Computed values

Ga2AlBP4 (#160), under biaxial strain of -2.25% in the (11-20) plane, other dimensions fixed / HSE06 / calculated band gap: 1.5 eV
chalcopyrite CuInS2 (I-42d) / SOGGA (remark: doubtful: the gap is so narrow that the bands may be crossed or inverted) / calculated band gap: 0.1 eV; vs lab value: band gap 1.5 eV (optical absorption and thermoreflectance)
ordered Mg0.5Hg0.5S (#31) / M06-SX / calculated band gap: 2.1 eV
SrZnO2 (#166), -1% biaxial strain parallel to (10-10) / HSE06 / calculated band gap: 3.9 eV; vs lab value: SrZnO2 (Pnma): band gap 3.95 eV (nanostructure, optical absorption edge)
Ti2Ni3Al (#123), lattice fixed to that of Ti2Ru3Al / HSE06 / calculated band gap: 0.0 eV
Li2TlPO4 (I-42m) / HSE06 / calculated band gap: 4.5 eV
MgZn2O3 (#139), pressure: 6 GPa / GW (G0W0 from r2SCAN) / calculated band gap: 3.8 eV; vs lab value: MgZn2O3 (alloy, P63mc): band gap 3.99 eV (film, optical transmission)
Mg2ZrGeN4 (#31) / HSE12s / calculated band gap: 4.3 eV
ordered BaGa2Se1.5S0.5Te2 (#6) / PBE0 / calculated band gap: 2.6 eV
MgCrTeO6 (#149) / HSE06 (remark: doubtful) / calculated band gap: 1.6 eV
CaZnSi2 (#166), lattice fixed to that of CaZnGa2 / HSE06 / calculated band gap: 0.0 eV
ordered Ga0.6In0.4P0.8Sb0.2 (#44) / MS2 / calculated band gap: 0.3 eV
Pd2PtAg (P4/mmm) / LDA / calculated band gap: 0.0 eV
Cu2CrScO4 (#10), lattice fixed to that of Cu2CrGaO4 / HSE06 / calculated band gap: 3.4 eV
CaClI (#12), ε_[001] = +1.5%, uniaxial / PBEsol+D3(BJ) / calculated band gap: 4.1 eV
TiTa2N (#129), lattice fixed to that of TiV2N / LDA / calculated band gap: 0.0 eV
BaGaAlSe4 (P4/nbm) / PBEsol / calculated band gap: 1.8 eV
CaO / LDA / calculated band gap: 3.4 eV; vs lab value: band gap 7.0 eV
Ir3In2Al (#123) / r2SCAN+SOC / calculated band gap: 0.0 eV
Li2PdO2 (Immm) / LDA / calculated band gap: 1.1 eV
Rb2MgH4 (#139), lattice fixed to that of Cs2MgH4 / PBEsol / calculated band gap: 3.0 eV
ordered BaTeSe0.5S0.5 (#1), +2.4% biaxial strain parallel to (001) / vdW-DF / calculated band gap: 0.5 eV
Ir2ZnAl (#225) / r2SCAN / calculated band gap: 0.0 eV
MoSi (#63) / HSE12 / calculated band gap: 0.0 eV